First-principles data

| Compound | Symmetry | Case | Method | Remark | Result | experiment |
|---|---|---|---|---|---|---|
| hcp lithium metal | - | - | PET-OMat-S (machine-learned potential) | - | shear modulus (VRH average) 4.31 GPa; E$_{Hill}$ 11.60 GPa; energy relative to bcc -0.44 meV per atom; polycrystalline Poisson's ratio ν (Hill average) 0.346; longitudinal sound velocity v$_{l}$ (polycrystalline) 5.657 km s⁻¹; transverse sound velocity v$_{t}$ of the polycrystalline aggregate 2.741 km s⁻¹ | Li (Im-3m): shear modulus 4 GPa (298 K, Hill average of elastic constants measured by nanoindentation), longitudinal speed of sound 6.033 km/s; Li (bcc, Im-3m): Young's modulus 11.7 GPa, Poisson's ratio 0.36 (polycrystal, derived from measured elastic moduli); Li (β (bcc, A2), Im-3m): transverse speed of sound 2820 m/s |
| MnCoOS | No. 8 | - | PBE+D2 | - | net magnetic moment μ 0.00 μB per atom | - |
| MgCuZn$_{2}$O$_{4}$ | No. 156 | - | SevenNet-l3i5 (machine-learned potential) | - | shear modulus (VRH average) 27.56 GPa; E$_{Hill}$ 76.54 GPa; C$_{11}$ 171.8 GPa; C$_{12}$ 115.3 GPa; C$_{13}$ 91.52 GPa; C$_{33}$ 122.0 GPa | - |
| Sn$_{6}$SiO$_{8}$ | No. 186 | +1% uniaxial strain along [0001] | HSE06@PBE | - | calculated minimum vertical band gap 2.574 eV | - |
| WSeTe | - | sheet | GGA-PBEsol | doubtful | electron band mass 0.51 m_0 | - |
| ordered In$_{0.25}$Ga$_{0.25}$Al$_{0.5}$P | No. 6 | +1.5% uniaxial strain along [010] | GGA-PBEsol | - | calculated minimum vertical band gap 1.355 eV | - |
| ScTiN$_{2}$ | No. 123 | - | LDA | doubtful | E$_{form}$ -2.23 eV/atom | - |
| SnZrS$_{2}$Te$_{2}$ | - | sheet, -0.75% biaxial strain in its plane | GGA-PBE | - | DOS within ~0.2 eV of E$_{F}$ 0.278 states/eV per atom; strain energy E$_{s}$ 1.096 meV per atom; mean normal membrane stress (tension positive) -0.515 N/m | - |
| ordered Si$_{0.5}$Ge$_{0.5}$ | No. 156 | - | LDA | - | calculated band-gap energy 0.28 eV | Si0.5Ge0.5 (alloy, amorphous): optical gap 1.45 eV (film, hydrogenated a-Si,Ge:H, about 50 at.% Ge, glow discharge, Tauc plot) |
| TaMo$_{2}$CN$_{2}$ | No. 8 | +0.8% biaxial strain in the (100) plane | GGA-PBEsol | - | DOS within ~0.2 eV of E$_{F}$ 0.295 states/eV per atom; strain energy E$_{s}$ 2.937 meV per atom; average of the two in-plane principal stresses (tension taken as positive) 5.829 GPa | - |
| ordered ZrNiGe$_{1.5}$Si$_{0.5}$ | No. 6 | - | PW91 | - | calculated band-gap energy 0.00 eV | - |
| Ag$_{3}$Cu$_{3}$In$_{2}$ | No. 25 | +2% uniaxial strain along [100] | revPBE | - | DOS within ~0.2 eV of E$_{F}$ 0.278 states/eV per atom | - |